DFT results

MgZnTe2 (magnesium zinc telluride) (No. 33), (010) surface, 8.9 Å thin film | HSE06 | VBM depth below vacuum 6.17 eV
Mg2Si (magnesium silicide) (No. 129), (100) surface, 4.1 Å thin film | r²SCAN+rVV10 (remark: doubtful: it includes the strain energy of another functional's geometry) | E_surf 0.78 J/m2
intermetallic RuPt3, thin (110)-oriented layer, slab thickness ca. 10 Å, Miller indices {100} referred to the underlying cubic lattice | HSE06 | calculated energy gap 0.00 eV
Fe2Pt3Ni (P4/mmm), (110) surface, 7.6 Å film | HISS | average DOS within approximately ±0.2 eV of the Fermi level 0.288 states/eV per atom | degree of spin polarisation around EF -17.32 % | largest local spin magnetic moment μ_spin 3.584 μ_B
CoBiAsO5 (P-1), neutral Co-on-As antisite, 32-atom cell | PBEsol (remark: doubtful: the moment doesn't fit the electron count, so bands are partly filled on this k-mesh) | calculated energy separation between the highest filled and lowest empty states 0.000 eV
Ir5Rh4 (I4/mmm), (100) surface, 8.1 Å film | HSE06 (remark: doubtful: it includes the strain energy of another functional's geometry) | E_surf 2.81 J/m2
AlP3 (aluminum phosphide) (No. 166), (0001) surface, 9.1 Å thin film | PET-OMAD-S (machine-learned potential) | E_surf 0.36 J/m2
Cs2TeCl4Br2 (I4/mmm), (100) surface, 11.3 Å film | r2SCAN | VBM depth below vacuum 6.52 eV
ThOI2 (R3m), sheet, 4 layers | LDA (remark: doubtful) | VBM depth below vacuum 5.90 eV
Mn2Sc2CSi2 (No. 139) | PBEsol | second-order elastic constant C13 54.68 GPa | second-order elastic constant C33 302.4 GPa | second-order elastic constant C44 68.56 GPa | largest local spin magnetic moment μ_spin 0.506 μ_B | Voigt-Reuss-Hill Poisson ratio ν_VRH 0.234 | polycrystalline P-wave velocity 7.931 km/s
intermetallic YPt6Ga (No. 123), Pd_Pt defect (next to 2 Ga, 8 Pt and 2 Y), 1-in-24 replacement | r2SCAN | cell length a 4.041 Å | c 7.877 Å | average nearest-neighbor distance at the 12-coordinate dopant site 2.836 Å | ΔV/V (per-atom volumes) -0.020 %
alpha-cristobalite SiO2 | PBEsol | cell volume per atom 14.8 Å3/atom [measured: volume 14.11 Å³/atom (10 K, diffraction)]
intermetallic MnRh2Ga (110) surface (No. 225), 4.2 Å thin film | PBEsol | work function 4.81 eV
intermetallic RhCo2Pt (No. 123), H_i^0 defect, 32-atom host supercell, chemical potentials taken from the elemental phases | r²SCAN+rVV10 (remark: doubtful: it includes the strain energy of another functional's geometry) | formation enthalpy 0.33 eV
PdZnF6 (palladium zinc fluoride) (No. 148), (11-20) surface, 5.0 Å thin film | r²SCAN+D3(BJ) | calculated energy gap 1.70 eV
Ga5AlP5As (P3m1), neutral Ga vacancy (site 1 of 5), 48-atom cell | PBEsol (remark: doubtful: the moment doesn't fit the electron count, so bands are partly filled on this k-mesh) | calculated largest spacing between adjacent energy levels near the Fermi level 0.833 eV | calculated energy separation between the highest filled and lowest empty states 0.000 eV